First-principles data

Task: estimate the r2SCAN result for wurtzite InAs.
Answer: V/N 28.5 Å3/atom
As measured, InAs (F-43m) has a volume of 27.79 Å³/atom (diffraction).

Q: What does PET-OMAD-S (machine-learned potential) give for Hf5TiRh8In2 [P2/m] ((100) in-plane biaxial strain of -2.4%)?
A: The V/N is 16.2 Å3/atom.

Task: estimate the r²SCAN+D3(BJ) result for OF2 [P42/mnm] (remark: doubtful).
Answer: V/N 13.0 Å3/atom

Task: estimate the SevenNet-l3i5 (machine-learned potential) result for Ta2Ni3PdAu2 [C222].
Answer: V/N 14.7 Å3/atom

Task: estimate the r²SCAN-L result for InBi [P4/nmm] (uniaxial strain ε = -1% along [110]).
Answer: V/N 31.7 Å3/atom
Experimentally, unstrained InBi (P4/nmm) has a volume of 29.88 Å³/atom (diffraction).

Task: estimate the PET-OMat-S (machine-learned potential) result for YRh2P2 [P4/nmm] (uniaxial strain ε = +1% along [001]).
Answer: V/N 16.1 Å3/atom

Task: estimate the PET-OMat-S (machine-learned potential) result for Pb4PSbBr2 [P2/m].
Answer: V/N 32.7 Å3/atom

Q: What does r²SCAN+D3(BJ) give for C18H12CuS12 [P-1]?
A: The V/N is 12.5 Å3/atom.
In the lab, it shows a volume of 12.90 Å³/atom (293 K, diffraction).

Q: What does MACE-MPA-0 (machine-learned potential) give for Co8InGaAl6 [Fmmm]?
A: The V/N is 12.1 Å3/atom.

Task: estimate the PET-OMat-S (machine-learned potential) result for VAu2 [C2/m].
Answer: V/N 16.3 Å3/atom
In experiments on VAu2 (Cmcm), the volume is 15.93 Å³/atom (diffraction).

Task: estimate the PBEsol result for HfMoSi2C4 [P3m1].
Answer: V/N 12.2 Å3/atom

Task: estimate the rev-vdW-DF2 result for Zr3S3Se2Te [P3m1] ((0001) in-plane biaxial strain of -1.6%).
Answer: V/N 23.8 Å3/atom

Task: estimate the r2SCAN result for ScY6GaN8 [P3m1].
Answer: V/N 16.1 Å3/atom

Task: estimate the LDA result for SrRh2O6 [P-31m] (remark: doubtful).
Answer: V/N 12.9 Å3/atom

Q: What does MS-PBEl give for AuCu2GaS4 [I-42m]?
A: The V/N is 19.3 Å3/atom.

Task: estimate the TM result for MgMoIr2 [P4/mmm].
Answer: V/N 14.8 Å3/atom

Q: What does CHGNet 0.3.0 (machine-learned potential) give for H4MnO2Cl2 [C2/m] (uniaxial strain ε = -3% along [001]) (remark: not the ground state; doubtful: it relaxed to a cell whose proportions differ from the given one's by over 8%)?
A: The V/N is 14.6 Å3/atom.
Measurements on unstrained H4MnO2Cl2 (C2/m) find a volume of 13.22 Å³/atom (diffraction).

Q: What does HSE06 give for Cs2TaOBr5 [I4mm]?
A: The V/N is 36.3 Å3/atom.

Task: estimate the r²SCAN+SOC result for Ti6SnBi2 [P-62m].
Answer: V/N 19.8 Å3/atom

Task: estimate the r²SCAN+SOC result for LaY3Ag2 [P4/mmm] (uniaxial strain ε = +1.2% along [110]).
Answer: V/N 27.9 Å3/atom

Task: estimate the r2SCAN result for ZrSnSe2S2 [P-4] ((110) in-plane biaxial strain of +0.8%).
Answer: V/N 31.6 Å3/atom

Task: estimate the PBEsol result for SrCa3Po4 [Pm-3m].
Answer: V/N 35.0 Å3/atom

Q: What does r2SCAN give for InAl5SbAs5 [Pmm2]?
A: The V/N is 24.7 Å3/atom.

Q: What does PET-OMat-S (machine-learned potential) give for Ta3Co7RuAl [P3m1]?
A: The V/N is 12.8 Å3/atom.